{"compound": "MoNbW₂Ge₂Si₆", "space_group": "Pm, #6", "system": "under biaxial strain of -2% in the (001) plane", "method": "PET-MAD-S 1.6 (machine-learned potential)", "volume [Å³ per atom]": 14}
{"compound": "hexagonal nickel selenide", "space_group": "P6₃/mmc, #194", "system": "under 7.5 GPa pressure", "method": "PET-OMat-S (machine-learned potential)", "volume [Å³ per atom]": 14, "expt.": "NiSe (P63/mmc) at ambient pressure: volume = 15.55 Å³/atom (diffraction)"}